At the r2SCAN meta-GGA level, HgZn2Te3 (P1) (+1.2% uniaxial strain along [001]) shows a volume of 27.9 A^3/atom.
According to AK13, BaKP (F-43m) (-1.2% biaxial strain in the (110) plane) has a calculated Eg^dir of 3.300 eV.
At the SCAN+rVV10 level, GaBN2 (P-4m2) (+2% uniaxial strain along [110], other dimensions held) shows a calculated band gap of 3.48 eV.
According to MS-PBEl, VWB4 (Pmmm) (+2% uniaxial strain along [100], other dimensions held) has a near-Fermi-level density of states (DOS, window half-width ≈ 0.2 eV) of 0.410 states/eV per atom.
At the GGA-PBEsol level, manganese mononitride (MnN) (I4/mmm) (+1% biaxial strain in the (100) plane) shows a magnetic moment of 0.00 Bohr magnetons per atom.
According to GGA-PBEsol, LiTiRhGe (F-43m) (on the lattice of LiHfRhGe) has a G_VRH of 57.71 GPa, a polycrystalline Young's modulus (Hill) of 145.3 GPa, a C11 of 142.6 GPa, a C12 of 79.30 GPa and a C44 of 86.21 GPa.
At the r2SCAN+D3(BJ) level, Zn2CuPdSr4 (P-6m2) shows a volume of 32.4 A^3/atom.
At the PET-OMat-S (machine-learned potential) level, Cu5RhMo2 (Amm2) shows a volume of 13.2 A^3/atom.
According to HSE06+D3(BJ), C2H6N10S2 (P-1) (at 4.5 GPa) (remark: doubtful: the cell isn't fully relaxed; without LO-TO splitting) has a highest phonon wavenumber at q = 0 (without LO–TO splitting) of 3225 cm⁻¹.
According to revTPSS, lanthanum disilicate (La2Si2O7) (Fd-3m) has a calculated band gap of 4.26 eV.
At the r2SCAN meta-GGA level, Ni2Mo3O8 (P63mc) (+1% biaxial strain in the (0001) plane) (remark: doubtful: this method may have relaxed the cell to another structure than the given one) shows a magnetic moment of 0.31 Bohr magnetons per atom.
At the HSE06 hybrid DFT level, Rh2MnMg (Fm-3m) (remark: not the ground state) shows a magnetic moment of 1.15 Bohr magnetons per atom.
According to HSE06+D3(BJ), C24H12B2N4S4 (P-1) (at 0.5 GPa) has a volume of 11.7 A^3/atom. In experiments on C24H12B2N4S4 (P-1) at ambient pressure, the volume is 12.53 Å³/atom (173 K, diffraction).
According to GGA-PBEsol, Pb7CdTe8 (R3m) has a calculated band gap of 0.25 eV.
According to PET-OMAD-S (machine-learned potential), ordered CdS0.5Se0.5 (P3m1) (+3.38% shear strain between [11-20] and [1-100]) has a strain energy per atom of 1.398 meV per atom and a τ of 0.502 GPa.
According to HSE06 hybrid DFT, HgMg2Zn2SeTe4 (Cm) has a calculated band gap of 1.15 eV.
According to SevenNet-0 (machine-learned potential), WY2 (I4/mmm) (at 8 GPa) has a frequency of the lowest Γ-point optical mode (negative values denote imaginary frequencies) of 103.2 cm⁻¹.
At the vdW-DF-cx level, HfNbB2 (Amm2) shows a near-Fermi-level density of states (DOS, window half-width ≈ 0.2 eV) of 0.351 states/eV per atom and a mean Fermi speed of 5.112 10⁵ m/s.
According to OFR2, Pt3Ni (P4/mmm) (remark: not the ground state) has a near-Fermi-level density of states (DOS, window half-width ≈ 0.2 eV) of 1.209 states/eV per atom, a mean Fermi speed of 3.673 10⁵ m/s, a spin polarization near the Fermi level of -13.36 % and a maximum site-projected spin moment of 0.891 Bohr magnetons.
According to r2SCAN+D3(BJ), WSSe (R3m) has a volume of 19.2 A^3/atom.
According to PET-OMat-S (machine-learned potential), AgGa2PSe2 (I-4m2) (remark: without LO-TO splitting) has a highest phonon wavenumber at q = 0 (without LO–TO splitting) of 339 cm⁻¹.
According to SevenNet-0 (machine-learned potential), AuHfF6 (R-3) has a C11 of -10.94 GPa, a C12 of 23.97 GPa, a C13 of 8.02 GPa, a C33 of 17.02 GPa and a C44 of -43.06 GPa.
At the GGA-PBEsol level, Al2PtPdLu4 (Pmm2) shows a volume of 21.1 A^3/atom.
According to PET-OMat-S (machine-learned potential), CuRuC5N6O (I4mm) has a B0 of 36 GPa.